* calcite-type aluminium orthoborate in R-3c, No. 167: TPSS (remark: doubtful: it includes the strain energy of another functional's geometry) formation enthalpy -2.78 eV/atom
* vacancy-ordered double perovskite cesium tin(IV) bromide in Fm-3m, No. 225: PET-OMat-S+D3(BJ) (machine-learned potential) compression modulus 11 GPa [experimental value: bulk modulus 11 GPa (powder, synchrotron X-ray diffraction to 20 GPa)]